Crystal  Space group  System  Method  Remark  Result  measured
BiO$_4$Se$_2$Y$_3$  Amm2, #38  biaxial ε$_∥$ = +1%, (010) plane  revPBE  doubtful: the k-points may have missed a band edge, or a crossing of bands  hole mass (harmonic mean over directions) 0.718 m_e  -
L11 CuPt  -  -  PET-MAD-S 1.6 (machine-learned potential)  -  formation energy -0.19 eV/atom  -
CrTiCN  Cm  -  MACE-MPA-0 (machine-learned potential)  -  bulk modulus 229 GPa  -
In2GaSe3  Immm  -  r2SCAN  -  density 6.187 g/cm³; mean distance to the nearest neighbour 2.839 Å; lattice constant a 4.019 Å; lattice constant b 5.888 Å; lattice constant c 12.16 Å; mean distance from the Se site to its 6 nearest neighbours 2.884 Å  -
BaAl4  I4/mmm  +1.5% biaxial strain in the (001) plane  PET-MAD-S 1.6 (machine-learned potential)  -  lowest optical phonon at the zone centre (negative if imaginary) 96.07 cm⁻¹  -
GaIn$_2$S$_3$  -  two-dimensional structure  HSE06@PBE  -  calculated smallest direct gap 2.960 eV  -
S$_3$Se$_5$W$_4$  P3m1, #156  +0.75% [0001] uniaxial strain  GFN1-xTB (tight binding)  -  calculated band gap 1.40 eV  -
In2Sb2PAs3  Pmm2  -  SevenNet-l3i5 (machine-learned potential)  -  formation energy -0.04 eV/atom  -
GeSi3  P2/m  -  HSE06@PBE  -  calculated smallest direct gap 1.220 eV  -
Cd$_2$SeTe  P3m1, #156  -  Stillinger-Weber (force field)  -  shear modulus (Hill average) 24.31 GPa; Young's modulus (Hill average) 62.29 GPa; elastic constant C11 80.78 GPa; elastic constant C12 32.24 GPa; elastic constant C13 28.69 GPa; elastic constant C33 86.10 GPa  -
perovskite thallium manganese fluoride  -  +0.75% [001] uniaxial strain  LDA  -  largest spin moment on one atom 4.766 μB  unstrained TlMnF3 (Pm-3m): ordered moment 4.9 μB (for Mn, neutron powder diffraction)
LaNaSeTe  R3m, #160  -  PET-MAD-S 1.6 (machine-learned potential)  -  lowest optical phonon at the zone centre (negative if imaginary) 92.26 cm⁻¹  -
AlN$_2$Sc  Cm, #8  -  r2SCAN  doubtful: it includes the strain energy of another functional's geometry  formation energy -1.69 eV/atom  -
Ge$_2$NbO$_8$Sc  I-4, #82  +2% strain along the [001] axis, no transverse cell relaxation  PBEsol  doubtful  electron effective mass 1.72 m_e  -
GePb$_3$Se$_3$Te  Cm, #8  -  r2SCAN  -  volume 30.4 Å³/atom  -
Ga$_3$InO$_6$  R3, #146  -  PBEsol  -  calculated band gap 1.77 eV  In0.5Ga1.5O3 (alloy, monoclinic beta-Ga2O3 type (dominant), C2/m): band gap 4.55 eV (film)